r²SCAN run on Pd₄SiSr (Pnma) finished: D_calc = 8.12 g/cm3, ΔE vs. competing phases = 27 meV/atom, cohesive energy = 4.50 eV atom⁻¹, D(E_F) = 0.33 per eV per atom
r²SCAN run on Fe₆Ga₆Y(011) (Immm) finished: specific surface energy = 1.85 J m⁻²
r2SCAN+rVV10 run on B1 BaTe finished: D_calc = 5.10 g/cm3, cohesive energy = 4.48 eV atom⁻¹ [measured: density = 5.13 g/cm³ (298 K), cohesive energy = 707 kJ/mol (heats of formation)]
r²SCAN run on B6O (R-3m) finished: bulk modulus K = 237 GPa [measured: bulk modulus = 230 GPa (polycrystal)]
r²SCAN run on Ho₄NiRh₃ (Pmmm) (remark: 4f moments left out) finished: net magnetic moment μ = 0.00 μB per atom
r²SCAN run on In₂O₉Sc₄ (P3̄c1) finished: net magnetic moment μ = 0.00 μB per atom
r²SCAN run on AsTe (Fm3̄m) finished: formation energy per atom = 0.15 eV atom⁻¹
r2SCAN+rVV10 run on RaBi2Mo4O16 (C2/c) finished: bulk modulus K = 52 GPa